tetragonal Hf3NiRu2 (No. 139), ordered I4/mmm structure with 67% unlike-atom pairs by AM05 (remark: doubtful: it includes the strain energy of another functional's geometry) => ΔE vs. P4/mmm order 14.44 meV per atom
trigonal Al2In2STe3 (No. 156), (0001) biaxial strain, ε = +2% by HSE06+D3 => calculated energy gap 0.98 eV
orthorhombic NO2YZr (No. 24) by r²SCAN => heat of formation -3.08 eV atom⁻¹
tetragonal LuSnY (No. 129) by r²SCAN => electronic density of states near the Fermi level (within about 0.2 eV) 0.529 states/eV per atom
SrPtSi3 (I4mm) by PET-OMat-S (machine-learned potential) => lowest zone-center optical phonon frequency (negative if imaginary) 117.3 cm-1
monoclinic Pb2Se4SnZn (No. 6) by HSE06 => calculated energy gap 1.72 eV
BeZnSi2P4 (Ama2) by PET-MAD-S 1.6 (machine-learned potential) => heat of formation -0.37 eV atom⁻¹
trigonal S2SeTeW2 (No. 156), (0001) biaxial strain, ε = -3% by rev-vdW-DF2 => strain energy E_s 29.23 meV per atom, direction-averaged in-plane stress σ_ip (positive for tension) -8.035 GPa
TiNb2NiSi4 (Pm) by r²SCAN => electronic density of states near the Fermi level (within about 0.2 eV) 0.360 states/eV per atom
rhombohedral Ta2Ti2W3 (No. 166) by r2SCAN+SOC => electronic density of states near the Fermi level (within about 0.2 eV) 1.129 states/eV per atom
tetragonal CoTa7 (No. 139) by PBEsol => electronic density of states near the Fermi level (within about 0.2 eV) 0.804 states/eV per atom, spin polarisation of the electronic states near the Fermi level 1.21 %, Hill shear modulus 75.06 GPa, E_VRH 201.4 GPa, elastic stiffness coefficient c11 312.9 GPa, elastic stiffness coefficient c12 159.8 GPa
rhombohedral dichromium triselenide by optB86b-vdW => electronic density of states near the Fermi level (within about 0.2 eV) 0.209 states/eV per atom, spin polarisation of the electronic states near the Fermi level 88.67 %, highest spin magnetic moment among all atomic sites 2.966 μB [expt.: ordered moment = 2.6 μB (for Cr, 6.5 K, quoted from the magnetic structure study of Adachi et al.)]
monoclinic C2N4O4Se3 (No. 15) by HSE06+D3 (remark: doubtful) => hole conductivity effective mass (directional harmonic mean) 3.820 m₀
rhombohedral Al4GaZn3 (No. 166), +2.4% shear, axes [1-100] and [11-20] by r2SCAN+D3(BJ)+SOC => electronic density of states near the Fermi level (within about 0.2 eV) 0.327 states/eV per atom, strain energy E_s 0.673 meV per atom, shearing stress (τ) 0.564 GPa
Na2AlH5 (P4/mmm) by r²SCAN => E_onset (α = 10 μm⁻¹) 5.426 eV, spectral reflectance at 589 nm 7.515 %, real part of the complex refractive index at 589 nm 1.755, extinction coefficient κ (λ = 589 nm) 0.000, real part of the complex refractive index at 193 nm 2.502, extinction coefficient κ (λ = 193 nm) 0.659
tetragonal Ba5Bi2OS (No. 123) by SCAN => CBM effective mass 0.23 m₀